DFT results

- ZrFe2SrO6 (space group No. 44): PBEsol longest distance from Fe to its first shell of neighbours 2.072 Å
- Nb3Mo3Al2 (space group Pmm2): PBEsol density of states within about 0.2 eV of the Fermi level 0.901 states/eV per atom
- NiAg (space group P-6m2): MACE-MPA-0 (machine-learned potential) (remark: without LO-TO splitting) highest zone-center phonon frequency 204 cm⁻¹
- CdZnSSe (space group P3m1), +1% biaxial strain in the (0001) plane: LDA computed smallest direct gap 1.114 eV [experiment: Cd0.5Zn0.5S0.5Se0.5 (wurtzite, P63mc): band gap = 2.45 eV (film, 300 K, optical transmission)]
- ZnS (space group P63mc), +1.12% shear strain between [1-100] and [0001]: PBE energy relative to the unstrained cell 0.226 meV/atom, shear stress 0.322 GPa
- W2GeSi3 (space group C2/m): SevenNet-0 (machine-learned potential) (remark: without LO-TO splitting) highest zone-center phonon frequency 336 cm⁻¹
- TiHfSe4, ultrathin sheet, +4% uniaxial strain along a shortest lattice vector, other dimensions held: r²SCAN ionization potential 5.7 eV
- LuLaO3 (space group No. 164): mBJ hole mass (harmonic mean over directions) 9.257 m_e